DFT results

trigonal HfMoN (P3m1, #156); DFT (PBEsol); density of states within about 0.2 eV of the Fermi level: 0.308 states/eV per atom; mean Fermi velocity: 5.748 10⁵ m/s; Drude plasma energy (mean over directions): 4.550 eV; Drude plasma energy (in the basal plane): 4.438 eV; Drude plasma energy (along c): 4.768 eV; resistivity times mean free path, ρλ (mean over directions): 14.31 10⁻¹⁶ Ω m²
trigonal LuInGa2O6 (P-3m1, #164); DFT (PBEsol); elastic constant C33: 267.3 GPa; elastic constant C44: 100.2 GPa; Poisson's ratio (Hill average): 0.315; longitudinal speed of sound in a polycrystal: 6.240 km/s; transverse speed of sound in a polycrystal: 3.244 km/s; elastic Debye temperature: 476.8 K
orthorhombic SnGeSi2O8 (Cmm2, #35); SevenNet-l3i5+D3(BJ) (machine-learned potential); formation energy: -2.1 eV/atom
tetragonal ordered Hf0.25Zr0.75O2 (P-4m2, #115), (001) in-plane biaxial strain of +0.8%; DFT (PBE); lattice constant a: 3.638 Å; lattice constant c: 10.48 Å; density: 6.944 g/cm³; mean distance to the nearest neighbour: 2.082 Å; shortest distance from Zr to its first shell of neighbours: 2.081 Å; longest distance from Zr to its first shell of neighbours: 2.083 Å
BP, sheet; DFT (PBEsol); ionization potential: 5.2 eV
tetragonal MnPtAgPb (P-42m, #111); DFT (PBEsol); density of states within about 0.4 eV of the Fermi level: 0.440 states/eV per atom; spin polarisation near the Fermi level: -7.48 %; largest spin moment on one atom: 3.878 μB; energy relative to the F-43m order: 15.61 meV/atom
rhombohedral ZnGeN2 (R3m, #160); SevenNet-l3i5 (machine-learned potential); volume: 12 Å³/atom [experiment: ZnGeN2 (Pna21): volume = 11.40 Å³/atom (diffraction)]
cubic perovskite SrRuO3, P = 5 GPa; DFT (PBE) (remark: doubtful: it includes the strain energy of another functional's geometry); enthalpy relative to the Cmcm structure: -2.800 meV/atom
AuCu2 (I4/mmm); DFT (r2SCAN); density of states within about 0.2 eV of the Fermi level: 0.284 states/eV per atom; mean Fermi velocity: 10.90 10⁵ m/s
tetragonal AlCu (P4/mmm, #123); DFT (PBEsol); density of states within about 0.2 eV of the Fermi level: 0.309 states/eV per atom; mean Fermi velocity: 9.540 10⁵ m/s
trigonal TaWCrC (P-3m1, #164), [0001] axis strained by +2.4%, remaining dimensions unchanged; DFT-LDA; density of states within about 0.2 eV of the Fermi level: 0.879 states/eV per atom; energy relative to the unstrained cell: 8.740 meV/atom; uniaxial stress, positive in tension: 9.563 GPa
NaCl-type NdS, ε_[001] = +2.4%, uniaxial; DFT (PBEsol); magnetic moment: 1.8 μB/atom
rock-salt GdP; DFT (PBE); density of states within about 0.2 eV of the Fermi level: 0.114 states/eV per atom; spin polarisation near the Fermi level: 15.27 %; largest spin moment on one atom: 7.057 μB
Sr2InMnO5F (Pmmm); MACE-MPA-0 (machine-learned potential) (remark: not the ground state); volume: 14 Å³/atom
cubic LiScAuSn (F-43m, #216); BLYP; density of states within about 0.2 eV of the Fermi level: 0.572 states/eV per atom; mean Fermi velocity: 3.889 10⁵ m/s
CsCl-type ScAg; DFT (PBEsol); elastic constant C44: 49.10 GPa; Poisson's ratio (Hill average): 0.333; longitudinal speed of sound in a polycrystal: 4.593 km/s; transverse speed of sound in a polycrystal: 2.298 km/s; elastic Debye temperature: 285.9 K